DFT results

1. CsI2 in C2/m: GGA-PBEsol theoretical band gap 1.68 eV
2. Ga3AlPAs3 in Amm2: PET-OMat-S (machine-learned potential) (remark: without LO-TO splitting) highest zone-center phonon 362 cm-1
3. MnTe in Cmc2$_1$, no. 36, (100) in-plane biaxial strain of +2.4%: GGA-PBEsol volume 29.6 Å³/atom [lab value: unstrained MnTe (P63/mmc): volume 26.62 Å³/atom (diffraction)]
4. MnFe$_2$Pt$_3$ in P4/mmm, no. 123: PET-OMat-S (machine-learned potential) (remark: not the ground state; without LO-TO splitting) highest zone-center phonon 201 cm-1
5. BeZn$_3$S$_4$ in P-43m, no. 215: PBEsol on HSE06 bands with spin–orbit coupling electron mobility at 300 K (mean over directions) 358.8 cm²/(V s), hole mobility at 300 K (mean over directions) 36.14 cm²/(V s)
6. PbZn2HgSe2Te2 in Cm: GGA-PBEsol (remark: doubtful) mean electronic relative permittivity 10.93, long-wavelength refractive index (mean over directions) 3.306
7. MgB$_2$GeO$_6$ in R-3, no. 148: r2SCAN+rVV10 formation energy -2.54 eV/atom
8. BaSrGe4As4 in P2/m: vdW-DF3-opt1 (remark: without LO-TO splitting) highest zone-center phonon 211 cm-1
9. BeCdSe$_2$ in Cm, no. 8, (010)-plane biaxial strain: -2.25%, cell clamped out of plane: PBE0 theoretical band gap 3.41 eV
10. Ba$_2$CaZn$_3$O$_3$S$_3$ in R3, no. 146: GGA-PBEsol static dielectric constant 12.1
11. Er$_2$In$_2$S in R-3m, no. 166: GGA-PBEsol volume 25.6 Å³/atom
12. Nb$_2$MoO$_8$ in Cm, no. 8: r2SCAN+rVV10 (remark: doubtful: it includes the strain energy of another functional's geometry) formation energy -2.65 eV/atom
13. Ti3Pd5 in P4/mmm, +1.5% biaxial strain in the (001) plane: HISS volume 15.4 Å³/atom
14. CuGeF6 in P-1, -1.5% biaxial strain in the (001) plane: PBEsol+SOC magnetic moment 0.12 μB/atom
15. CuAlSeS in Cc, no. 9: r2SCAN+SOC theoretical band gap 1.87 eV
16. HfCuIn in P6$_3$mc, no. 186: PET-OMat-S (machine-learned potential) lowest optical phonon at the zone centre (negative if imaginary) 95.87 cm⁻¹
17. Hg$_2$MgTe$_3$ in Imm2, no. 44: GGA-PBEsol bulk modulus 40 GPa
18. chalcopyrite ZnSnSb$_2$: r²SCAN formation energy -0.11 eV/atom
19. Ni$_2$GeO$_4$ in Fd-3m, no. 227: optB86b-vdW magnetic moment 0.57 μB/atom
20. Ag$_2$CdSiSe$_3$Te in Cm, no. 8, (100) in-plane biaxial strain of -1.5%: HSE lattice constant a 8.539 Å, lattice constant b 8.219 Å, lattice constant c 7.319 Å, density 5.573 g/cm³, mean distance to the nearest neighbour 2.451 Å, shortest distance from Ag to its first shell of neighbours 2.632 Å
21. FrBe$_2$BO$_3$F$_2$ in R32, no. 155: PET-MAD-S 1.6+D3(BJ) (machine-learned potential) shear modulus (Hill average) 35.51 GPa, Young's modulus (Hill average) 90.38 GPa, elastic constant C11 192.7 GPa, elastic constant C12 60.03 GPa, elastic constant C13 34.52 GPa, elastic constant C33 59.92 GPa
22. SrMo$_2$Si$_2$C in P4/mmm, no. 123: BEEF-vdW density of states within about 0.4 eV of the Fermi level 0.486 states/eV per atom
23. Sc$_2$YN$_3$ in P2$_1$/m, no. 11: AK13 hole mass (harmonic mean over directions) 0.396 m_e
24. Ti$_2$SiGe$_3$ in Cm, no. 8: HISS+SOC density of states within about 0.2 eV of the Fermi level 0.355 states/eV per atom